Compound	Space group	System	Theory	Electron affinity (EA) [eV]	measured
sodium zinc antimonide	-	(100)-oriented slab, approximately 9 Å thick, with Mg on the outermost Zn sites	DFT (LDA)	3.40	-
beta-indium(II) selenide	-	two-dimensional structure, 1-layer slab	HSEsol	4.16	InSe (layered, R3m): electron affinity 4.45 eV (few layers)
wurtzite CdS	P63mc	(11-20) surface, 10.3 Å film	HSE06@PBE	4.05	CdS (P63mc): electron affinity 4.5 eV (approximate value)
In2NP	P3m1	(11-20) slab, thickness t = 5.8 Å	DFT-PBE	4.62	-
2H-gallium(III) antimonide	-	(11-20) slab, thickness t = 8.6 Å	DFT-r2SCAN	3.85	GaSb (F-43m): electron affinity 4.06 eV (approximate value)
B1 muriate of potash	-	(001) slab, thickness t = 9.4 Å	DFT-r2SCAN	0.73	KCl (Fm-3m): electron affinity 0.6 eV (published photoelectric threshold minus luminescence-excitation gap)
HfPtS2Se2	Imm2	(110) surface, 5.3 Å film	BLYP	5.05	-
zinc blende beryllium monosulfide	F-43m	(110) slab, thickness t = 10.3 Å	DFT-PBEsol	3.68	-